Computed values

formula & symmetry & case & functional & remark & result & experiment \\
\hline
hexagonal LiBaBi & P$\bar{6}$2m & - & PET-OMat-S+D3(BJ) (machine-learned potential) & - & mean atomic volume 32.7 Å^3/atom & - \\
orthorhombic GeSe & - & atomically thin sheet, 4 layers & rev-vdW-DF2 & - & average nearest-neighbour interatomic distance 2.568 Å; thickness d from the bottommost to the topmost atom 19.16 Å; average interlayer distance d 5.520 Å & - \\
zinc-blende GaP & F$\bar{4}$3m & (110) face, 9.6 Å film & PBEsol & - & E$_{vac}$ − E$_{CBM}$ 4.46 eV & electron affinity 3.45 eV (single crystal, (110) face, cleaved surface, approximate preliminary value, photoemission) \\
orthorhombic HfTiO$_4$ & Pmn2$_1$ & (100) face, 7.8 Å film & PBE & doubtful: it includes the strain energy of another functional's geometry & surface energy σ 0.46 J m⁻² & - \\
cubic TaW & Pm$\bar{3}$m & neutral V$_{W}$ center, 32-atom cell, Ta-rich & SevenNet-l3i5 (machine-learned potential) & - & energy of formation 2.50 eV & - \\
monoclinic ZnSnO$_3$ & C2/m & (001) face, 23.0 Å film & PBE & - & average nearest-neighbour interatomic distance 1.998 Å; extent of the slab's atomic coordinates along the surface normal 22.15 Å; smallest interatomic separation 1.896 Å & - \\
monoclinic YSc$_3$InN$_5$ & Cm & - & SevenNet-0 (machine-learned potential) & - & mean atomic volume 12.4 Å^3/atom & - \\
Sb2Se3 & Pnma & sheet, 2 layers & HSE06+D3(BJ) & - & calculated VBM–CBM gap 1.23 eV & bulk Sb2Se3 (Pnma): band gap 1.2 eV (300 K) \\
hexagonal NbMoS$_2$Se$_2$ & P$\bar{6}$m2 & Cr$_{Mo}$ center, 1 in 4 & GFN1-xTB (tight binding) & doubtful: it relaxed to a cell whose proportions differ from the given one's by over 8% & DOS within ~0.4 eV of E$_F$ 0.726 states/eV per atom & - \\
trigonal Li$_4$SO$_3$ & P3m1 & - & PBE & doubtful: the cell and its end members may not have kept one structure & LiO–LiS mixing energy (P63/mmc endmembers as reference) 85.49 meV/atom & - \\
rhombohedral GeSb$_2$Se$_2$Te$_2$ & R3m & Mn$_{Sb}$ center (next to 6 Se), 1 in 8 & LDA & doubtful: it includes the strain energy of another functional's geometry & substitutional energy -0.10 eV & - \\
CsCl-type YIn & - & - & PBEsol & - & ν (Hill average) 0.336 & - \\
K2AlBZrO6 & R3m & - & r²SCAN & - & electron band mass 0.52 m0 & - \\
orthorhombic Cd$_2$ZnSeTe$_2$ & Imm2 & (010) face, 8.7 Å film & SevenNet-0 (machine-learned potential) & - & surface energy σ 0.19 J m⁻² & - \\
rhombohedral PbZnSeTe & R3m & atomically thin sheet, 4 layers & PBE+D3(BJ) & doubtful & E$_{vac}$ − E$_{VBM}$ 5.02 eV & - \\
hexagonal FePd & P6$_3$/mmc & (10$\bar{1}$0) face, 9.3 Å film & PBEsol & - & workfunction 4.90 eV & - \\
wurtzite GaN & - & (10$\bar{1}$0) face, 8.4 Å film & r²SCAN & - & E$_{vac}$ − E$_{CBM}$ 4.05 eV & electron affinity 4.06 eV ((10-10) face, scanning tunnelling spectroscopy in vacuum) \\
L12 CuPt3 & Pm-3m & - & PBEsol & - & D$_{calc}$ 19.00 g/cm3; average nearest-neighbour interatomic distance 2.716 Å; lattice constant a 3.842 Å; mean nearest-neighbour (NN) distance of copper for a coordination number of 12 2.716 Å; mean nearest-neighbour (NN) distance of platinum for a coordination number of 12 2.716 Å & - \\
monoclinic Cd$_2$ZnHgSe$_4$ & Pc & - & Stillinger-Weber (force field) & - & G$_{VRH}$ 27.56 GPa; polycrystalline Young's modulus (Hill) 71.15 GPa; max. Γ phonon freq. (computed cell) 305.6 cm^-1; CdHgSe$_2$–CdZnSe$_2$ mixing energy (Pmn21 endmembers as reference) 4.171 meV/atom & - \\
cubic CuNiRh$_4$S$_8$ & F$\bar{4}$3m & - & PBE & - & D$_{calc}$ 5.582 g/cm3; average nearest-neighbour interatomic distance 2.282 Å; lattice constant a 9.797 Å; mean nearest-neighbour (NN) distance of copper for a coordination number of 4 2.275 Å; mean nearest-neighbour (NN) distance of nickel for a coordination number of 4 2.221 Å & - \\
tetragonal Cd$_2$SeS & P$\bar{4}$m2 & neutral V$_{Cd}$ center (next to 4 Se), 24-atom cell, from the pure elements & MS2 & doubtful: it includes the strain energy of another functional's geometry & energy of formation 3.39 eV & - \\
L12 PtFe$_3$ & Pm$\bar{3}$m & (111) face, 4.3 Å film & LDA & - & net magnetization 2.20 μB per atom & - \\
Ti2AlN & P63/mmc & - & optB88-vdW & - & DOS within ~0.4 eV of E$_F$ 0.465 states/eV per atom & - \\
orthorhombic W$_2$GeSi$_3$ & Amm2 & (010) face, 4.6 Å film & PW91 & doubtful: it includes the strain energy of another functional's geometry & surface energy σ 1.96 J m⁻² & - \\